Co (Fm-3m), (110) surface, 6.1 Å film
functional: DFT-PBE
density of states within about 0.2 eV of the Fermi level: 1.162 states/eV per atom
spin polarisation near the Fermi level: -75.85 %
largest spin moment on one atom: 1.841 μB

Bi4GeS8Sn (C2/m, no. 12), isolated sheet, layer count 2
functional: DFT-HSE06
ionization potential: 6.36 eV

rutile SnO2 (P42/mnm), (100) surface, 12.1 Å film
functional: DFT (LDA)
electron affinity: 7.44 eV
observed: SnO2 (P42/mnm): electron affinity = 4.8 eV

Pb4Pt (P4/nbm, no. 125), (1 0 1) surface plane, 6.7 Å thick film
functional: DFT-PBEsol
remark: doubtful
density of states within about 0.2 eV of the Fermi level: 0.316 states/eV per atom

CuPt-ordered In0.5Al0.5P (R3m, no. 160), point defect Sn_P (next to 3 Al and 1 In), 1 of 14 replaced
functional: MACE-MPA-0 (machine-learned potential)
substitution energy: 1.26 eV

NiPtV (Imm2, no. 44), (0 1 0) surface plane, 5.5 Å thick film
functional: DFT-PBE
mean distance to the nearest neighbour: 2.516 Å
distance between the film's outermost nuclei: 3.693 Å
shortest distance between two atoms: 2.493 Å

FeCo2 (Cmcm), (001) surface, 4.1 Å film
functional: DFT-PBEsol
mean distance to the nearest neighbour: 2.336 Å
distance between the film's outermost nuclei: 2.155 Å
shortest distance between two atoms: 2.322 Å

hexagonal FeTe
functional: PET-OMat-S (machine-learned potential)
volume: 19.1 Å³ per atom
observed: volume = 17.67 Å³/atom (diffraction)